Calculated properties

PBEsol run on fcc Ir (Fm-3m) finished: volume = 14 Å³ per atom [lab value: volume = 14.15 Å³/atom (diffraction)]
HSE06 run on wolframite-type MgWO4 (P2/c), -0.5% [010] uniaxial strain finished: lattice constant a = 4.698 Å, lattice constant b = 5.655 Å, lattice constant c = 4.933 Å, density = 6.897 g/cm³, mean distance to the nearest neighbour = 1.872 Å, shortest distance from W to its first shell of neighbours = 1.789 Å [lab value: MgWO4 (P2/c): a = 4.688 Å (single crystal, 293 K, single-crystal X-ray diffraction, on the paper's own axes); unstrained MgWO4 (P2/c): density = 6.89 g/cm³]